We ran SevenNet-0 (machine-learned potential) on yttrium orthoniobate (No. 13) and found that its V/N is 12.7 Å^3/atom. Experiment gives YNbO4 (C2/c) a volume of 12.36 Å³/atom (diffraction).
We ran DFT (PBEsol) on the (110) surface of rock-salt LiCl (Fm-3m) (9.0 Å film) and found that its mean NN distance is 2.428 angstrom and its film thickness (nucleus to nucleus) is 7.196 angstrom.